DFT results

When MoReSn2S8 (space group P3m1) is calculated with optB88-vdW, the ΔHf is -0.40 eV atom⁻¹. We ran HSE06 hybrid DFT on In2YBa (space group P4/mmm) and found that its second-order elastic constant C13 is 28.24 GPa, its second-order elastic constant C33 is 63.53 GPa, its second-order elastic constant C44 is 32.36 GPa and its polycrystalline Poisson's ratio ν (Hill average) is 0.264. When BaZnH2O2At2 (space group Cm) is calculated with PET-MAD-S 1.6+D3(BJ) (machine-learned potential) (remark: without LO-TO splitting), the highest optical phonon frequency at Γ is 3680 1/cm. We ran EAM (force field) on CoAg2Cu (space group P4/mmm) and found that its average volume per atom is 14.6 Å3/atom. When NaH3N3C3O3Cl (space group R3m) (-2.25% (0001) biaxial strain) is calculated with evGW@r2SCAN (remark: doubtful: the step to a band edge, which was taken from another method's bands, may not hold here), the theoretical E_gap is 9.42 eV. When RbKI2O6 (space group Pm) is calculated with optB86b-vdW, the theoretical smallest direct gap is 2.153 eV. We ran r2SCAN meta-GGA on AlIn3As3Sb (space group Pmm2) (external pressure of 1.5 GPa) and found that its lowest zone-center optical phonon frequency (negative if imaginary) is 39.73 1/cm. When Cs2NaLuF6 (space group Fm-3m) is calculated with HSE06 hybrid DFT, the frequency of the highest optical mode at Γ in the computed cell is 470.7 1/cm. When PbRhTiLi (space group F-43m) is calculated with GGA-PBEsol, the theoretical smallest direct gap is 1.389 eV. When AuRb2I (space group Fm-3m) (constrained to the Cs2AuI lattice) is calculated with rSCAN, the theoretical E_gap is 3.10 eV. We ran r2SCAN+D3(BJ) on Sn3S5Se (space group P3m1) (constrained to the V3S5Se lattice) and found that its lowest zone-center optical phonon frequency (negative if imaginary) is 27.35 1/cm. We ran MVS on Cu2MgGeSe4 (space group I-42m) and found that its hole eff. mass (directional harmonic avg.) is 0.443 m₀. We ran HSE06+D3(BJ) on Bi2Te3 (space group R3m) (remark: doubtful: it includes the strain energy of another functional's geometry) and found that its relative total energy (R-3m phase taken as zero) is 19.81 meV per atom. When Ir3RuSc4 (space group I4/mmm) is calculated with r2SCAN meta-GGA, the average volume per atom is 16.4 Å3/atom. When TaCsTeO6 (space group P312) is calculated with DD-PBE0, the theoretical E_gap is 5.29 eV. We ran GGA-PBEsol on B5N3Sb2 (space group Imm2) (remark: without LO-TO splitting) and found that its highest optical phonon frequency at Γ is 1119 1/cm. When Tl3La3SeS2Te3 (space group Cm) is calculated with rVV10, the theoretical E_gap is 1.45 eV. We ran WC on Al2SrS4 (space group I422) and found that its theoretical E_gap is 3.67 eV. We ran r2SCAN+D3(BJ)-ATM on SnC (space group P42/mnm) (+1% uniaxial deformation along [001], cell otherwise fixed) and found that its lowest zone-center optical phonon frequency (negative if imaginary) is 49.18 1/cm. When Al2CaO4 (space group P21/m) (+1.2% uniaxial deformation along [100]) is calculated with HSE06 hybrid DFT, the theoretical E_gap is 6.87 eV. When YSc5O9 (space group P31m) is calculated with r2SCAN meta-GGA, the ΔHf is -3.75 eV atom⁻¹. When AlZnPSe (space group R3m) (+2.4% biaxial (0001) strain at constant perpendicular cell length) is calculated with HSE06 hybrid DFT, the theoretical E_gap is 2.83 eV. We ran HISS on GaPt2TiCa (space group I-4m2) and found that its average volume per atom is 19.1 Å3/atom. We ran LDA+U on FeKO6Cl (space group P312) and found that its hole eff. mass (directional harmonic avg.) is 1.939 m₀ and its maximum local spin moment is 1.944 Bohr magnetons. We ran PET-OMAD-S (machine-learned potential) on Zr4CN (space group I-4m2) and found that its B0 is 153 GPa. We ran rVV10 on InSe (space group C2/m) (+0.75% (100) biaxial strain) (remark: doubtful: it relaxed to a cell whose proportions differ from the given one's by over 8%) and found that its E_strain is 0.498 meV per atom and its mean in-plane stress σ∥ (positive = tensile) is 0.375 GPa. When monoclinic wolframite NbScO4 is calculated with DD-r2SCANH, the theoretical E_gap is 5.61 eV. Measurements on it find a band gap of 4.8 eV (monoclinic wolframite-type, powder, UV-vis diffuse reflectance). We ran optB86b-vdW on Al6WNbTi4 (space group C2/m) (remark: doubtful: it includes the strain energy of another functional's geometry) and found that its ΔHf is -0.34 eV atom⁻¹. When Lu2Ga (space group I4/mmm) is calculated with r2SCAN meta-GGA, the density is 9.778 g/cm3, the avg. NN distance rNN is 3.019 Å, the lattice parameter a is 3.336 Å, the c is 12.81 Å and the average nearest-neighbor distance at the 13-coordinate Lu site is 3.334 Å. When PbHgBr2I2 (space group C2/m) is calculated with vdW-DF3-opt2 (remark: without LO-TO splitting), the highest optical phonon frequency at Γ is 123 1/cm. When Al2LiS3I (space group Cm) is calculated with AFQMC, the cohesion energy is 4.062 eV atom⁻¹. We ran r2SCAN+SOC on Zn2Sn2SSe2Te (space group Pmm2) and found that its electronic DOS in a window of about ±0.2 eV centered on the Fermi energy is 0.228 states/eV per atom.